DFT results

With r2SCAN, we obtain for rhombohedral MgZnC<sub>2</sub>N<sub>4</sub> (R-3m) (2:2 superlattice) an average lattice thermal conductivity at room temperature of 5.977 W m⁻¹ K⁻¹, a basal-plane (⊥ c) lattice thermal conductivity at room temperature of 6.427 W m⁻¹ K⁻¹, a κ<sub>L</sub> along the c axis at room temperature of 5.078 W m⁻¹ K⁻¹ and a lattice thermal conductivity (κ<sub>xx</sub> + κ<sub>yy</sub> + κ<sub>zz</sub>)/3 at room temperature with one isotope per element of 6.022 W m⁻¹ K⁻¹.

Calculations on monoclinic AsNO (Cc) with optB86b-vdW yield an average volume per atom of 15 Å3/atom.

Calculations on rhombohedral CdHfN<sub>2</sub> (R-3m) with N12-SX yield a calculated bandgap energy of 2.8 eV.

With HSE06, we obtain for hexagonal HgP<sub>2</sub> (P6<sub>3</sub>/mmc) (remark: doubtful: it relaxed to a cell whose proportions differ from the given one's by over 8%) a calculated minimum direct band gap of 0.875 eV.

With r2SCAN, we obtain for orthorhombic ScZrCo<sub>2</sub> (Cmmm) a density of states within about 0.4 eV of the Fermi energy of 0.418 states/eV per atom, a spin polarisation of the electronic states near the Fermi level of 46.02 %, a maximum zone-centre phonon frequency ω<sub>max</sub> of the modelled cell of 277.1 1/cm and a maximum atom-resolved spin moment of 1.276 μB.

With HSE06, we obtain for cubic HfSi<sub>7</sub> (Fm-3m) a density of states within about 0.2 eV of the Fermi energy of 0.352 states/eV per atom.

Calculations on tetragonal Au<sub>3</sub>In (P4/mmm) with PBEsol yield an ab-plane ρ × λ of 8.667 10⁻¹⁶ Ω m² and a ρλ along the c-axis of 9.174 10⁻¹⁶ Ω m².

With r2SCAN, we obtain for hexagonal Zr<sub>3</sub>IrZnNiAl<sub>3</sub> (P-6) a formation energy from the elements of -0.8 eV/atom.

With PBEsol, we obtain for trigonal Co<sub>3</sub>AlNi<sub>2</sub> (P3m1) a frequency of the lowest Γ-point optical mode (negative values denote imaginary frequencies) of 86.74 1/cm.

Calculations on In2GaTe2Se (P-3m1) with SevenNet-0 (machine-learned potential) yield an elastic constant C<sub>44</sub> of 21.50 GPa, a Poisson's ratio (Hill) of 0.345, a longitudinal wave velocity of the polycrystalline aggregate of 3.121 km/s, a polycrystalline transverse sound velocity of 1.519 km/s and a Debye temperature derived from elastic moduli of 167.1 K.

Calculations on tetragonal Li<sub>2</sub>AlF<sub>5</sub> (P4/mmm) with sX-LDA (remark: doubtful: the cell isn't fully relaxed) yield a m<sub>e</sub>* of 0.71 mₑ.

With evGW0@r2SCAN, we obtain for trigonal Ga<sub>2</sub>BP<sub>3</sub> (P3m1) a calculated bandgap energy of 1.7 eV.

Calculations on TiSnTeSSe2 (P1) with r2SCANh yield a calculated bandgap energy of 1.1 eV.

Calculations on tetragonal RbCuS (I4/mmm) with r2SCAN yield a static k value of 6.

Calculations on cubic YRhTe (F-43m) with LDA yield a calculated bandgap energy of 0.5 eV.

With GAM, we obtain for trigonal Ta<sub>3</sub>TiC<sub>2</sub> (P-3m1) an average volume per atom of 13 Å3/atom.

Calculations on monoclinic OsHBr<sub>6</sub> (C2/m) (under 8 GPa pressure) with HSE06+D3(BJ) yield a maximum atom-resolved spin moment of 0.002 μB.

With r2SCAN+D3(BJ)-ATM, we obtain for Be2CdZnO4 (P3m1) (remark: doubtful) a static k value of 12.

With SevenNet-l3i5 (machine-learned potential), we obtain for Co2GaGe2 (P-3m1) a bulk modulus of 125 GPa.

Calculations on Ti2S2SeTe (P3m1) with r2SCAN+rVV10 yield an average volume per atom of 22 Å3/atom.

Calculations on tetragonal CsNaSe (P4/nmm) with TM yield an average volume per atom of 33 Å3/atom. When CsNaSe (P4/nmm) is measured, the volume is 33.56 Å³/atom (diffraction).

Calculations on trigonal Na<sub>6</sub>OSe<sub>2</sub> (P-3m1) (at the lattice parameters of Na<sub>6</sub>OTe<sub>2</sub>) with PBEsol yield a frequency of the lowest Γ-point optical mode (negative values denote imaginary frequencies) of -63.41 1/cm.

Calculations on rock-salt zinc monoxide (uniaxial [111] strain of -1%) with PBEsol yield a frequency of the lowest Γ-point optical mode (negative values denote imaginary frequencies) of 237.6 1/cm, an average high-frequency dielectric constant of 5.404, a directionally averaged long-wavelength refractive index of 2.325 and a n<sub>e</sub> − n<sub>o</sub> of -0.007. Measurements on unstrained ZnO (hexagonal, P63mc) find a size of the birefringence of 0.016 (at 589 nm). Measurements on unstrained ZnO (wurtzite, P63mc) find an electronic permittivity of 3.7 (298 K) and a refractive index of 2.029 (300 K, one of two principal indices).

Calculations on rhombohedral Rb<sub>4</sub>ZnSb<sub>2</sub> (R-3m) with PBEsol yield an arithmetic mean of the Voigt and Reuss shear moduli of 5.18 GPa, a modulus of elasticity (Hill average) of 13.64 GPa, an elastic constant C<sub>11</sub> of 21.39 GPa, an elastic constant C<sub>12</sub> of 7.67 GPa and an elastic constant C<sub>13</sub> of 5.70 GPa.